{"formula": "orthorhombic Cd(OH)F", "sg": "P2₁2₁2₁, no. 19", "xc": "r2SCAN", "volume per atom [A^3/atom]": 11}
{"formula": "Mg5Sb4O15", "sg": "P1", "xc": "r2SCAN", "volume per atom [A^3/atom]": 11}
{"formula": "trigonal K₂Sr₇Te₈", "sg": "P3̄m1, no. 164", "xc": "vdW-DF-cx", "volume per atom [A^3/atom]": 37}
{"formula": "orthorhombic MnCu₃As₂", "sg": "Pmma, no. 51", "xc": "r2SCAN", "volume per atom [A^3/atom]": 15}
{"formula": "tetragonal PtInSn", "sg": "P4/nmm, no. 129", "xc": "r2SCAN", "volume per atom [A^3/atom]": 22}
{"formula": "tetragonal ZnGeP₂", "sg": "P4̄m2, no. 115", "xc": "r2SCAN+rVV10", "volume per atom [A^3/atom]": 20, "experimental value": "ZnGeP2 (I-42d): volume 20.05 Å³/atom (diffraction)"}
{"formula": "trigonal Pt₃Te₇", "sg": "P3̄, no. 147", "xc": "r2SCAN+rVV10", "volume per atom [A^3/atom]": 25}
{"formula": "orthorhombic LaZrO₂N", "sg": "Pnma, no. 62", "xc": "r2SCAN", "volume per atom [A^3/atom]": 14}
{"formula": "triclinic Sr₇HgSc₁₆Se₃₂", "sg": "P1, no. 1", "xc": "HSEsol", "volume per atom [A^3/atom]": 27}
{"formula": "LiInHf2S6", "sg": "I41/amd", "xc": "r2SCAN+rVV10", "volume per atom [A^3/atom]": 22}
{"formula": "cubic CaCu₃O₄", "sg": "Pm3̄n, no. 223", "xc": "r2SCAN+U+rVV10", "volume per atom [A^3/atom]": 11}
{"formula": "tetragonal Re₂GeSi₂", "sg": "I4/mmm, no. 139", "case": "nonmagnetic calculation", "xc": "r2SCAN", "volume per atom [A^3/atom]": 13}
{"formula": "tetragonal LiTmZrSe₄", "sg": "P4₁22, no. 91", "xc": "r2SCAN", "volume per atom [A^3/atom]": 26}
{"formula": "hexagonal MgZrNb₂Al₃", "sg": "P6̄m2, no. 187", "xc": "r2SCAN", "volume per atom [A^3/atom]": 18}
{"formula": "Y2(CN2)3", "sg": "R-3c", "xc": "r2SCAN", "volume per atom [A^3/atom]": 16}
{"formula": "monoclinic K₃Bi₂SbSe₆", "sg": "C2/m, no. 12", "xc": "r2SCAN+rVV10", "volume per atom [A^3/atom]": 30}